{"compound": "Li2ClI", "space_group": "#122", "system": "(001) plane strained biaxially by -1.5%", "method": "r²SCAN", "energy relative to the unstrained cell [meV/atom]": 0.748, "mean in-plane stress, positive in tension [GPa]": -0.316}
{"compound": "TiSTe", "space_group": "#186", "method": "rVV10", "lowest optical phonon at the zone centre (negative if imaginary) [cm⁻¹]": 22.95}
{"compound": "HgMgTe2", "space_group": "#115", "system": "at the lattice parameters of CdHgTe2", "method": "r²SCAN", "mean distance to the nearest neighbour [Å]": 2.831, "mean distance from the Mg site to its 4 nearest neighbours [Å]": 2.818}
{"compound": "MgTiO3", "space_group": "Cmcm", "method": "r²SCAN", "remark": "without LO-TO splitting", "highest zone-center phonon frequency [cm⁻¹]": 716, "measured": "MgTiO3 (R-3): highest zone-centre phonon 714 cm⁻¹ (powder, 293 K, Raman spectroscopy)"}
{"compound": "Mn3Ti2Gd", "space_group": "#123", "method": "GGA-PBEsol", "remark": "not the ground state", "formation energy [eV per atom]": 0.01}
{"compound": "ilmenite-type SnCaO3", "system": "-3% strain along [11-20], no Poisson relaxation", "method": "CAM-B3LYP", "remark": "without LO-TO splitting", "highest zone-center phonon frequency [cm⁻¹]": 669}
{"compound": "M'-TaYO4", "space_group": "#13", "method": "DD-RSH-CAM+SOC", "theoretical smallest direct gap [eV]": 7.490, "measured": "TaYO4 (C2/c): optical gap 5.0 eV (single crystal, absorption edge from Tauc plots of polarized transmittance)"}
{"compound": "Zn2ScLa", "space_group": "#123", "method": "GGA-PBEsol", "formation energy [eV per atom]": -0.31}
{"compound": "Sn4AuIr", "space_group": "#123", "method": "rVV10", "density of states within about 0.2 eV of the Fermi level [states/eV per atom]": 0.459}
{"compound": "Zr3Y", "space_group": "#25", "method": "rMS-RPBEl", "remark": "doubtful: the average over energy may be far from the value at the Fermi level itself, and can even change the other way", "density of states within about 0.2 eV of the Fermi level [states/eV per atom]": 0.889, "mean Fermi velocity [10⁵ m/s]": 2.593}
{"compound": "Sr3AsBr3", "space_group": "#221", "method": "LDA", "remark": "doubtful", "static dielectric constant": 10.9}
{"compound": "TaW2Mo", "space_group": "F-43m", "method": "GGA-PBEsol", "elastic constant C44 [GPa]": 113.7, "Poisson's ratio (Hill average)": 0.306, "longitudinal speed of sound in a polycrystal [km/s]": 5.229, "transverse speed of sound in a polycrystal [km/s]": 2.766, "elastic Debye temperature [K]": 365.3}
{"compound": "MgHgS2", "space_group": "R-3m", "method": "vdW-DF-C09", "hole mass (harmonic mean over directions) [m_e]": 1.141, "elastic constant C11 [GPa]": 64.56, "elastic constant C12 [GPa]": 32.69, "elastic constant C13 [GPa]": 35.80, "elastic constant C33 [GPa]": 210.9}
{"compound": "AuNi", "space_group": "#166", "method": "HSE", "remark": "doubtful", "volume [Å³ per atom]": 15.1}
{"compound": "alpha-Ti", "space_group": "P63/mmc", "method": "PBEsol+DMFT", "largest lasting moment of a d shell in the paramagnet [μB]": 0.145, "largest instantaneous moment of a d shell [μB]": 1.680, "mass enhancement of the quasiparticles": 1.214}
{"compound": "Si3GeC4", "space_group": "#215", "method": "GGA-PBEsol", "highest zone-centre vibration of the computed cell [cm⁻¹]": 801.8, "energy of mixing from SiC and GeC in the F-43m structure [meV/atom]": 5.145}
{"compound": "SrAg5", "space_group": "F-43m", "method": "PBEsol+D3", "volume [Å³ per atom]": 19.6, "measured": "SrAg5 (P6/mmm): volume 21.29 Å³/atom (diffraction)"}
{"compound": "Cu4ZnNb", "space_group": "#216", "method": "r²SCAN", "density [g/cm³]": 8.778, "mean distance to the nearest neighbour [Å]": 2.536, "lattice constant a [Å]": 6.783, "mean distance from the Zn site to its 16 nearest neighbours [Å]": 2.843}
{"compound": "AlZnCa", "space_group": "#129", "method": "SCAN+rVV10", "formation energy [eV per atom]": -0.29}
{"compound": "Sn2HfS6", "space_group": "#148", "system": "at a pressure of 1.5 GPa", "method": "HSE06+D3(BJ)", "volume [Å³ per atom]": 21.1}
{"compound": "Pb4MgSe3S2", "space_group": "#71", "method": "HSE", "remark": "doubtful: it includes the strain energy of another functional's geometry", "energy of mixing from MgPb4S5 and MgPb4Se5 in the Immm structure [meV/atom]": 10.93}
{"compound": "PbSi3C3Sn", "space_group": "#6", "system": "(001) plane strained biaxially by -1%", "method": "r2SCAN+rVV10", "volume [Å³ per atom]": 15.6}
{"compound": "YLiS2", "space_group": "#166", "method": "DSH", "theoretical smallest direct gap [eV]": 4.392}
{"compound": "InBPSb", "space_group": "Pmm2", "method": "r2SCAN+D4", "formation energy [eV per atom]": 0.02}